Computed values

At the PBEsol level, Cd3S2Se in R3 shows a hole effective mass (harmonic mean over directions) of 0.257 mₑ.
At the PBE+D3(BJ) level, WMoSe4 in C2/m shows a hole effective mass (harmonic mean over directions) of 0.914 mₑ.
At the PBE level, a nanosheet of WSSe (-0.5% in-plane biaxial strain) shows a strain-induced change in total energy of 0.835 meV atom⁻¹ and a mean in-plane 2D stress (positive = tensile) of -0.802 N/m.
According to PET-MAD-S 1.6 (machine-learned potential), ordered Ta0.5Nb0.5Si2 in P2 has a frequency of the lowest Γ-point optical mode (negative values denote imaginary frequencies) of 124.7 cm-1.
According to PBE+D3(BJ), AgAlCl2Br2 in Cm has a hole effective mass (harmonic mean over directions) of 1.553 mₑ.
According to PBE, Cr4AlN3 in P63/mmc has a density of electronic states g(E) within roughly 0.4 eV on either side of the Fermi level of 0.895 states/eV per atom, a spin polarization near the Fermi level of 37.93 % and a maximum spin magnetic moment on a single atom of 1.837 Bohr magnetons.
At the r2SCAN level, β-Y2Si2O7 shows an electron effective mass m* of 0.55 mₑ.
According to PBE+D3, 8H-SiC (under biaxial strain of -0.8% in the (0001) plane) has an electron effective mass m* of 0.38 mₑ. Experiment gives unstrained SiC (α, P63mc) an electron mass of 0.6 m_e (averaged effective mass).
At the SevenNet-0 (machine-learned potential) level, HfSiO4 in Ima2 shows a V/N of 25.5 A^3/atom. Experiment gives HfSiO4 (I41/amd) a volume of 10.73 Å³/atom (diffraction).
According to LAK, Pb2SbVO6 in Pmm2 has a magnetic moment of 0.10 μB/atom.
At the GFN1-xTB (tight binding) level, fcc Cu (under biaxial strain of -1% in the (001) plane) shows a V/N of 13.9 A^3/atom. In the lab, unstrained Cu (Fm-3m) shows a volume of 11.81 Å³/atom (diffraction).
At the r2SCAN level, BaAlSi in P-6m2 (under biaxial strain of -0.5% in the (0001) plane) shows an out-of-plane strain ε⊥ for the (0001) orientation of 0.259 %.
According to HSE06, vacancy-ordered double perovskite Cs2TeCl6 (uniaxially strained by -0.8% along [110]) has a calculated Eg (direct) of 3.730 eV.
At the PBE+D3(BJ) level, GeF2 in Pnma (under biaxial strain of +0.75% in the (001) plane) shows a lattice parameter a of 8.497 Å, a length of lattice vector b of 5.378 Å, a c-axis lattice parameter of 4.348 Å, a D_calc of 3.698 g/cm³, a mean NN distance of 1.899 Å and a shortest Ge–neighbor distance in the first coordination shell of 1.852 Å. As measured, unstrained GeF2 (orthorhombic, P212121) has a density of 3.64 g/cm³ (298 K).
According to PBE, Ba2ScVN4 in P4mm (under biaxial strain of -2.4% in the (100) plane) has a c-axis lattice parameter of 8.109 Å, a D_calc of 5.451 g/cm³, a mean NN distance of 2.158 Å, a shortest Ba–neighbor distance in the first coordination shell of 2.821 Å, a distance from barium to the furthest atom in its first coordination sphere of 3.414 Å and an out-of-plane strain ε⊥ for the (100) orientation of 2.568 %.
At the GW (G0W0 from PBEsol) level, Ba2HfO4 in I4/mmm (uniaxially strained by -3% along [001]) (remark: doubtful: the step to a band edge, which was taken from another method's bands, may not hold here) shows a calculated Eg (direct) of 5.211 eV.
According to PBE+U, KNa3GdPb6 in P6_3/mmc has a lattice parameter a of 10.81 Å and a c-axis lattice parameter of 7.174 Å.
According to AM05, MgCd4O5 in Cm (at 5 GPa) has a V/N of 14.9 A^3/atom.
According to r2SCAN, CaPbTi2O5Se in Amm2 has a ΔEf of -2.63 eV atom⁻¹.
According to GW (G0W0 from PBE), RbMgF3 in Pm-3m (in the KMgF3 lattice) has a calculated band-gap energy of 11.86 eV.
At the PBE level, In2AlN3 in P3m1 (remark: doubtful: it includes the strain energy of another functional's geometry) shows a ΔEf of -0.29 eV atom⁻¹.
According to PBE+D3(BJ), CuInAsCl in R3m (remark: doubtful) has a density of electronic states g(E) within roughly 0.2 eV on either side of the Fermi level of 0.465 states/eV per atom.
At the LDA level, InGaPAs in Pmm2 (under biaxial strain of +0.75% in the (001) plane) shows a V/N of 23.6 A^3/atom.
According to r2SCAN, Pt2Te2SeS in Pm has a V/N of 22.8 A^3/atom.
At the PBEsol+D3 level, K6NBr3 in Fm-3m (remark: doubtful) shows a c11 of 38.77 GPa, a c12 of 4.47 GPa and a c44 of -2.16 GPa.
At the PBEsol level, cubic LaTiO3 in Pm-3m (under biaxial strain of +2.4% in the (001) plane) shows a V/N of 12.3 A^3/atom. Experimentally, unstrained LaTiO3 (Pm-3m) has a volume of 12.05 Å³/atom (diffraction).
At the PBE level, FeMnNi in Fmm2 shows a V/N of 11.0 A^3/atom.
At the PBE level, W5HfCN5 in P3m1 (in the Ti5HfCN5 lattice) shows a density of electronic states g(E) within roughly 0.4 eV on either side of the Fermi level of 0.453 states/eV per atom.
According to rev-vdW-DF2, AlPS4 in P-42c (under biaxial strain of +2% in the (001) plane) has a V/N of 24.5 A^3/atom. Experimentally, unstrained AlPS4 (P222) has a volume of 23.99 Å³/atom (diffraction).
According to r2SCAN, ZrWN2 in P-3m1 (remark: doubtful) has an average electron speed at the Fermi level of 3.655 10⁵ m/s.
According to PBEsol, GaInO3 in R3m (remark: without LO-TO splitting) has a highest Γ-point phonon frequency of 633 cm-1.
At the HSEsol level, BaMg2P2 in P-3m1 (in the BaCd2P2 lattice) shows a calculated Eg (direct) of 2.495 eV.